Simulation summary

Formula & Space group & Case & Method & Remark & Result & expt. \\
\hline
Ba$_3$SrIr$_8$Cu$_2$Sb$_6$ & Fmm2, No. 42 & - & r2SCAN meta-GGA & - & formation energy -0.46 eV/atom & - \\
DyHg & Pm-3m & - & HSE06 hybrid DFT & - & density of states within about 0.2 eV of the Fermi level 3.200 states/eV per atom; spin polarisation near the Fermi level -82.90 %; largest spin moment on one atom 4.851 μB & - \\
Ti4V2C3N3 & P4mm & - & r2SCAN+D3(BJ)-ATM & - & density of states within about 0.4 eV of the Fermi level 0.407 states/eV per atom & - \\
Ti6VRh5 & Cmmm & - & HSE06 hybrid DFT & - & density of states within about 0.4 eV of the Fermi level 0.575 states/eV per atom & - \\
VMn$_2$Zn & P4/mmm, No. 123 & neutral antisite zinc on the vanadium sublattice (Zn$_{\mathrm{V}}$), 32-atom supercell, referenced to the pure elements & DFT (PBEsol) & doubtful & formation energy 0.85 eV & - \\
manganese(II) orthogermanate & - & film, in (010) orientation,, t ≈ 14 Å, outermost Mn atoms replaced with Zn & HISS & - & magnetic moment 0.95 μB/atom & - \\
Ru$_4$Ir$_4$Co(100) surface & I4/mmm, No. 139 & 8.0 Å thin film & DFT (PBEsol) & - & work function 4.73 eV & - \\
La$_2$RhAs$_2$(10$\bar{1}$0) surface & P6$_3$/mmc, No. 194 & 11.0 Å thin film & HSE06 hybrid DFT & - & density of states within about 0.2 eV of the Fermi level 0.404 states/eV per atom & - \\
Ti$_5$Pt$_3$ & Cmmm, No. 65 & - & LAK & - & density of states within about 0.4 eV of the Fermi level 1.080 states/eV per atom & - \\
InAlTe$_3$ & R3m, No. 160 & two-dimensional crystal, 1L & optB86b-vdW & doubtful: it includes the strain energy of another functional's geometry & formation energy -0.22 eV/atom & - \\
Ti$_5$Ru$_4$Pd(110) surface & P4/mmm, No. 123 & 8.7 Å thin film & HSE06 hybrid DFT & - & density of states within about 0.2 eV of the Fermi level 0.400 states/eV per atom & - \\
InGaSeTe & P3m1, No. 156 & two-dimensional crystal, number of layers: 3 & HSE06+D3 & - & mean distance to the nearest neighbour 2.626 Å; height between the outermost atoms 22.38 Å; mean spacing of the layers 8.611 Å & - \\
LaH$_2$Cl & - & neutral chlorine vacancy defect (v$_{\mathrm{Cl}}$) in a sheet, 72 atoms/cell & HSE12s & doubtful & electron affinity 3.56 eV & - \\
NbWS2Se2 & Cm & neutral S vacancy (site 4 of 4), 24-atom cell, from the pure elements & rVV10 & - & formation energy 3.56 eV & - \\
CaRhZn & C2/m, No. 12 & neutral calcium vacancy defect (v$_{\mathrm{Ca}}$), 36 atoms/cell & r2SCAN meta-GGA & - & mean outward shift of the defect site's first shell of neighbours -0.058 Å; largest shift of a host atom 0.818 Å & - \\
LaCu$_2$SnSb & Cmme, No. 67 & palladium atom occupying a copper lattice site (Pd$_{\mathrm{Cu}}$) (5-fold site), substitution level 1/12 & SG4 & doubtful: it includes the strain energy of another functional's geometry & substitution energy -0.93 eV & - \\
WPtNi2 & I-4m2 & (100) surface, 7.3 Å film & HSE06 hybrid DFT & doubtful: it includes the strain energy of another functional's geometry & surface energy 2.78 J/m2 & - \\
Ge5Si4C & Imm2 & neutral Si-on-Ge antisite (site 2 of 5), 50-atom cell & DFT-LDA & - & density of states within about 0.4 eV of the Fermi level 0.072 states/eV per atom & - \\
Be$_2$SeTe & I$\bar{4}$2d, No. 122 & - & DFT (PBEsol) & - & volume 19.3 Å³/atom & - \\
AuAsTe(100) surface & C2/m, No. 12 & 11.5 Å thin film & HSE06 hybrid DFT & doubtful: it includes the strain energy of another functional's geometry & surface energy 0.28 J/m2 & - \\
2H-tungsten(IV) telluride & - & - & mBJ & - & computed widest gap near the Fermi level 0.964 eV; computed gap between filled and empty levels 0.964 eV & WTe2 (6-layer polytype, Pmn21): band gap 0.03 eV (film, doped, 2 layers, 10 K, ARPES) \\
ScInAl$_2$N$_4$(010) surface & C2/m, No. 12 & 6.1 Å thin film & TM & - & electron affinity 3.58 eV & - \\
UIrGa$_5$ & P4/mmm, No. 123 & neutral iridium vacancy defect (v$_{\mathrm{Ir}}$), 28 atoms/cell & r2SCAN meta-GGA & doubtful: the cells may be in different spin or electronic states, so their differences needn't come from the stated change & density of states within about 0.4 eV of the Fermi level 0.616 states/eV per atom; net spin moment of the cell 4.851 μB & - \\
lithium hexafluorotitanate & P$\bar{3}$1m, No. 162 & - & MS0 & - & volume 10.0 Å³/atom & Li2TiF6 (P42/mnm): volume 10.64 Å³/atom (diffraction) \\